When Bi2O3 (P21/c) is measured, the formation enthalpy is -573.9 kJ/mol.
Q: What does PBE+D3(BJ) give for Bi$_2$O$_3$ (bismuth sesquioxide) [P4$_2$/mcm, #132] (remark: doubtful: it includes the strain energy of another functional's geometry)?
A: The energy of formation is -1.07 eV per atom.

Experimentally, unstrained Li3N (P6/mmm) has a volume of 11.36 Å³/atom (diffraction).
Q: What does PET-MAD-S 1.6 (machine-learned potential) give for Li3N [P6/mmm] (+1.5% biaxial strain in the (10-10) plane)?
A: The volume is 11.2 Å³ per atom.

Task: estimate the PBE result for GaTlSeTe [Fmmm, #69] (-2% uniaxial deformation along [100]).
Answer: hole mass (harmonic mean over directions) 0.509 m_e, energy relative to the unstrained cell 2.452 meV/atom and uniaxial stress, positive in tension -1.264 GPa

Q: What does PBE give for ordered Sn$_{0.5}$Si$_{0.5}$O$_2$ [C2, #5] (+2% [100] uniaxial strain, lateral dimensions fixed)?
A: The computed smallest direct gap is 2.865 eV.

In experiments on Sn4Pt (Ccce), the volume is 23.39 Å³/atom (diffraction).
Task: estimate the MACE-MPA-0 (machine-learned potential) result for Sn$_4$Pt [Ccce, #68].
Answer: volume 24.5 Å³ per atom

In the lab, unstrained GaP (zincblende, F-43m) shows a shear modulus of 58 GPa (isotropic polycrystal average) and a Young's modulus of 142.9 GPa (isotropic polycrystal average).
Q: What does PBE give for GaP [F-43m] (on the lattice of InP)?
A: The shear modulus (Hill average) is 32.65 GPa, the Young's modulus (Hill average) is 61.88 GPa, the elastic constant C11 is 58.48 GPa, the elastic constant C12 is -1.23 GPa, the elastic constant C44 is 34.66 GPa and the longitudinal speed of sound in a polycrystal is 4.436 km/s.

Q: What does PBEsol give for Al$_2$Ta [Cmmm, #65]?
A: The density is 8.191 g/cm³, the mean distance to the nearest neighbour is 2.724 Å, the lattice constant a is 3.911 Å, the lattice constant b is 12.26 Å, the lattice constant c is 3.974 Å and the mean distance from the Al site to its 12 nearest neighbours is 2.821 Å.

Q: What does mBJ give for NbLi$_2$SbO$_6$ [R3, #146]?
A: The computed band gap is 4.25 eV.

Experiment gives CdS (P63mc) a band gap of 2.4 eV (295 K).
Task: estimate the PBE+D3(BJ) result for wurtzite cadmium monosulfide [P6$_3$mc, #186].
Answer: computed band gap 1.11 eV

Task: estimate the PBE result for ordered Zr$_{0.75}$Hf$_{0.25}$O$_2$ [R$\bar{3}$m, #166] (remark: doubtful: it includes the strain energy of another functional's geometry).
Answer: energy of formation -3.42 eV per atom

Q: What does r²SCAN+D3(BJ) give for BiSbTe$_3$ [P3m1, #156] (pressurized to 1 GPa)?
A: The lattice constant a is 4.311 Å, the lattice constant c is 30.55 Å, the density is 7.228 g/cm³, the mean distance to the nearest neighbour is 3.052 Å, the shortest distance from Sb to its first shell of neighbours is 2.997 Å and the longest distance from Sb to its first shell of neighbours is 3.155 Å.

Q: What does PET-OMAD-S+D3(BJ) (machine-learned potential) give for As$_4$P$_3$Cl$_3$ [Pc, #7] (ε$_{biax}$ = +0.75% in the (001) plane)?
A: The volume is 21.8 Å³ per atom.

In the lab, Fe3Si (Fm-3m) shows a volume of 11.34 Å³/atom (diffraction).
Task: estimate the SevenNet-0 (machine-learned potential) result for Fe3Si [Fm-3m].
Answer: volume 11.0 Å³ per atom

Task: estimate the PBE result for CuPt-ordered GaP$_{0.5}$As$_{0.5}$.
Answer: elastic Debye temperature 369.7 K

Task: estimate the PBE result for PbTiBa$_2$O$_6$ [Amm2, #38] (+3.6% biaxial strain in (100), no Poisson relaxation) (remark: doubtful).
Answer: mean electron mass 1.02 electron masses

Task: estimate the PBE result for Nb$_5$ZrN$_6$ [R32, #155].
Answer: density of states within about 0.4 eV of the Fermi level 0.298 states/eV per atom

Task: estimate the HSE06 result for Zr$_3$SrCa$_2$O$_9$ [P4/mmm, #123].
Answer: computed smallest direct gap 5.288 eV

Task: estimate the PBE+D3(BJ) result for HgGeO3 [R32, no. 155] ((0001) biaxial strain, ε = -2%) (remark: doubtful).
Answer: density of states within about 0.2 eV of the Fermi level 0.033 states/eV per atom

Q: What does PBE give for an atomically thin sheet of CrCl$_3$ (chromic chloride)?
A: The largest spin moment on one atom is 2.695 μB.

Task: estimate the MACE-MPA-0 (machine-learned potential) result for PbZrSr$_2$O$_6$ [Pmm2, #25].
Answer: lowest optical phonon at the zone centre (negative if imaginary) -36.52 cm⁻¹

Task: estimate the r2SCAN result for Sn2GeSi3N8 [Pm] (+2.4% uniaxial strain along [001]).
Answer: volume 12.5 Å³ per atom

Q: What does LDA give for Ta3Co8Al [C2/m]?
A: The computed band gap is 0.00 eV.

Q: What does PW91 give for PbTaGe$_2$ [P$\bar{4}$m2, #115]?
A: The density of states within about 0.2 eV of the Fermi level is 0.611 states/eV per atom and the mean Fermi velocity is 4.724 10⁵ m/s.

Q: What does PBE give for VMoSi$_2$ [Cmmm, #65]?
A: The volume is 13.8 Å³ per atom.